Computed values

Rh2Se3 [R-3c], at p = 1.5 GPa by r2SCAN => unit-cell parameter a 6.283 Å, unit-cell edge length c 16.49 Å, volumetric mass density 7.823 g/cm^3, ⟨dNN⟩ 2.462 Å, ⟨d⟩ from the Se site to its 4 NNs 2.486 Å
brannerite-type ZnV2O6 by r2SCAN => unit-cell parameter a 9.259 Å, cell parameter along the b axis 3.496 Å, unit-cell edge length c 6.574 Å, volumetric mass density 4.431 g/cm^3, ⟨dNN⟩ 1.746 Å, β angle of the conventional unit cell 112.0 ° [measured: a = 9.245, b = 3.528, c = 6.573 Å (powder XRD, on the paper's own axes); ZnV2O6 (C2): density = 4350 kg/m³]
rutile SnO2, at p = 8 GPa by PBEsol => unit-cell parameter a 4.698 Å, unit-cell edge length c 3.195 Å, volumetric mass density 7.100 g/cm^3, ⟨dNN⟩ 2.031 Å, shortest bond length from Sn to its first coordination sphere 2.031 Å, longest Sn–neighbour distance in the first coordination sphere 2.054 Å [measured: SnO2 (P42/mnm) at ambient pressure: a = 4.74 Å; SnO2 (tetragonal, P42/mnm) at ambient pressure: density = 6.9 g/cm³]
SiSn [I-4m2], at 6 GPa by PBEsol => unit-cell parameter a 5.192 Å, unit-cell edge length c 2.908 Å, volumetric mass density 6.220 g/cm^3, ⟨dNN⟩ 2.696 Å, shortest bond length from Sn to its first coordination sphere 2.696 Å, longest Sn–neighbour distance in the first coordination sphere 2.908 Å
PbSnSSe [Pm], under biaxial strain of -3% in the (001) plane by rev-vdW-DF2 => unit-cell parameter a 4.248 Å, cell parameter along the b axis 4.068 Å, unit-cell edge length c 11.90 Å, volumetric mass density 7.056 g/cm^3, ⟨dNN⟩ 2.729 Å, shortest bond length from Pb to its first coordination sphere 2.825 Å
TlInS2-III by PBEsol => unit-cell parameter a 3.826 Å, unit-cell edge length c 14.64 Å, volumetric mass density 6.860 g/cm^3, ⟨dNN⟩ 2.761 Å, shortest bond length from In to its first coordination sphere 2.637 Å, longest In–neighbour distance in the first coordination sphere 2.637 Å [measured: a = 3.81, c = 14.91 Å (diffraction)]
Ti4BNS2 [P-3m1] by PBEsol => unit-cell parameter a 3.194 Å, unit-cell edge length c 11.12 Å, volumetric mass density 4.742 g/cm^3, ⟨dNN⟩ 2.236 Å
Y2Sc5N7 [R-3m], -2.25% biaxial strain in the (0001) plane by r2SCAN => unit-cell parameter a 3.197 Å, unit-cell edge length c 56.62 Å, volumetric mass density 4.977 g/cm^3, ⟨dNN⟩ 2.272 Å, shortest bond length from N to its first coordination sphere 2.257 Å, longest N–neighbour distance in the first coordination sphere 2.358 Å
GeC [Pm], uniaxial strain ε = -1% along [100] by r2SCAN => unit-cell parameter a 5.042 Å, cell parameter along the b axis 2.808 Å, unit-cell edge length c 10.55 Å, volumetric mass density 5.650 g/cm^3, ⟨dNN⟩ 1.797 Å, shortest bond length from C to its first coordination sphere 1.496 Å
Cr3SnO8 [C2/m], at p = 3 GPa by PBEsol => unit-cell parameter a 8.842 Å, cell parameter along the b axis 5.960 Å, unit-cell edge length c 4.502 Å, volumetric mass density 5.637 g/cm^3, ⟨dNN⟩ 1.893 Å, shortest bond length from Sn to its first coordination sphere 2.021 Å
ZrSnTe4, isolated sheet, uniaxial ε = +2.4% along the shortest lattice translation by LDA => unit-cell parameter a 3.974 Å, cell parameter along the b axis 7.047 Å, ⟨dNN⟩ 2.879 Å, thickness between the outermost atoms 3.519 Å, shortest bond length from Zr to its first coordination sphere 2.864 Å, longest Zr–neighbour distance in the first coordination sphere 2.874 Å
CSi3 [P-4m2] by PBEsol => unit-cell parameter a 3.410 Å, unit-cell edge length c 5.011 Å, volumetric mass density 2.742 g/cm^3, ⟨dNN⟩ 2.052 Å
In6PAs3Sb2 [Pmm2] by LDA => unit-cell parameter a 4.358 Å, cell parameter along the b axis 4.360 Å, unit-cell edge length c 18.34 Å, volumetric mass density 5.662 g/cm^3, ⟨dNN⟩ 2.647 Å
TiW [Cmmm], under biaxial strain of -1% in the (001) plane by PBEsol => unit-cell parameter a 3.107 Å, cell parameter along the b axis 4.463 Å, unit-cell edge length c 4.476 Å, volumetric mass density 12.40 g/cm^3, ⟨dNN⟩ 2.719 Å, shortest bond length from W to its first coordination sphere 2.719 Å
Na3Cl2Br [I4/mmm] by PBEsol => unit-cell parameter a 4.043 Å, unit-cell edge length c 17.10 Å, volumetric mass density 2.611 g/cm^3, ⟨dNN⟩ 2.795 Å, shortest bond length from Br to its first coordination sphere 2.859 Å, longest Br–neighbour distance in the first coordination sphere 2.924 Å
Au4InBi [R3] by PBEsol => unit-cell parameter a 5.557 Å, unit-cell edge length c 13.57 Å, volumetric mass density 15.26 g/cm^3, ⟨dNN⟩ 2.860 Å, shortest bond length from In to its first coordination sphere 3.002 Å
HfTi2VO8 [Pm], +1.6% uniaxial strain along [100] by r2SCAN => unit-cell parameter a 4.688 Å, cell parameter along the b axis 3.036 Å, unit-cell edge length c 9.161 Å, volumetric mass density 5.771 g/cm^3, ⟨dNN⟩ 1.918 Å, shortest bond length from O to its first coordination sphere 1.799 Å
BiSbSe3, isolated sheet by PBEsol => unit-cell parameter a 4.051 Å, cell parameter along the b axis 7.034 Å, ⟨dNN⟩ 2.828 Å, thickness between the outermost atoms 6.947 Å, shortest bond length from Bi to its first coordination sphere 2.847 Å, longest Bi–neighbour distance in the first coordination sphere 3.027 Å
TbFe2SnO6 [Amm2] by PBE+U => unit-cell parameter a 3.672 Å, cell parameter along the b axis 7.579 Å, unit-cell edge length c 9.547 Å
Ni3Ag2CuSn2 [Pmm2], under biaxial strain of +2% in the (001) plane by r2SCAN => unit-cell parameter a 4.255 Å, cell parameter along the b axis 4.312 Å, unit-cell edge length c 6.458 Å, volumetric mass density 9.708 g/cm^3, ⟨dNN⟩ 2.608 Å, shortest bond length from Ag to its first coordination sphere 2.695 Å
SrNi2Sn2 [P4/nmm] by PBE => unit-cell parameter a 4.503 Å, unit-cell edge length c 10.44 Å
TaVS5 [I4mm], at p = 2 GPa by PBEsol => unit-cell parameter a 6.242 Å, unit-cell edge length c 10.76 Å, volumetric mass density 3.107 g/cm^3, ⟨dNN⟩ 2.190 Å, shortest bond length from Ta to its first coordination sphere 2.224 Å, longest Ta–neighbour distance in the first coordination sphere 2.321 Å
Cd2Zn2Se3Te [Cm], under biaxial strain of -3% in the (001) plane by r2SCAN => unit-cell parameter a 15.17 Å, cell parameter along the b axis 4.099 Å, unit-cell edge length c 7.494 Å, volumetric mass density 5.681 g/cm^3, ⟨dNN⟩ 2.526 Å, shortest bond length from Zn to its first coordination sphere 2.459 Å
La4N2O3 [P-6m2] by PBE => unit-cell parameter a 7.312 Å, unit-cell edge length c 3.560 Å, volumetric mass density 6.364 g/cm^3, ⟨dNN⟩ 2.447 Å